{"formula": "tetragonal yttrium dicarbide", "sg": "I4/mmm", "case": "external pressure of 3 GPa", "xc": "DFT-PBEsol", "mean atomic volume [Å³ per atom]": 13.1, "measured": "YC2 (I4/mmm) at ambient pressure: volume = 13.95 Å³/atom (diffraction)"}
{"formula": "Pb3MgSe4", "sg": "Pm-3m", "xc": "DFT (r2SCAN)", "mean atomic volume [Å³ per atom]": 27.7}
{"formula": "c-boron nitride", "case": "under uniaxial strain of +3.6% in the [001] direction, other dimensions fixed", "xc": "GW (G0W0@PBE)", "computed electronic band gap [eV]": 5.67, "measured": "unstrained BN (cubic, F-43m): band gap = 6.5 eV (300 K)"}
{"formula": "Li4H3Cl", "sg": "Pm-3m", "xc": "PET-OMAD-S (machine-learned potential)", "bulk modulus K [GPa]": 33}